{"formula": "hexagonal ZrO", "case": "Ir_Zr defect (6-fold site), 1 in 27", "xc": "r2SCAN+SOC", "density of states within about 0.4 eV of the Fermi level [states/eV per atom]": 0.136}
{"formula": "IrSb2", "sg": "P21/c", "case": "(001) surface, 12.2 Å film", "xc": "rMS-RPBEl", "computed band gap [eV]": 0.00, "lab value": "bulk IrSb2 (P21/c): band gap = 0.98 eV (polycrystal, from high-temperature transport measurements)"}
{"formula": "LuMoN₃", "sg": "R3c, #161", "xc": "r²SCAN", "volume [Å³/atom]": 12.3}
{"formula": "CdZn₂STe₂", "sg": "P3m1, #156", "case": "(112̄0)-oriented surface, 6.4 Å film", "xc": "r2SCAN+SOC", "remark": "doubtful: it includes the strain energy of another functional's geometry", "surface energy [J/m2]": 0.37}
{"formula": "Rh₄Cu₅", "sg": "I4/mmm, #139", "xc": "SOGGA", "density of states within about 0.4 eV of the Fermi level [states/eV per atom]": 1.118}
{"formula": "anti-Ruddlesden-Popper Na₄OI₂", "case": "(100)-oriented surface, 9.3 Å film", "xc": "HSE06", "computed band gap [eV]": 3.32}
{"formula": "NbSe₂Cl₂", "sg": "P1̄, #2", "case": "Mo_Nb defect, 1 in 6", "xc": "MS0", "net spin moment of the cell [μB]": 0.998, "largest spin moment on one atom [μB]": 0.958}
{"formula": "Ga₅Al₇", "sg": "C2/m, #12", "case": "V_Ga⁰ defect (next to 8 Al and 4 Ga), 36-atom cell, Al-rich", "xc": "SCAN+rVV10", "remark": "doubtful: it includes the strain energy of another functional's geometry", "formation energy [eV]": 0.46}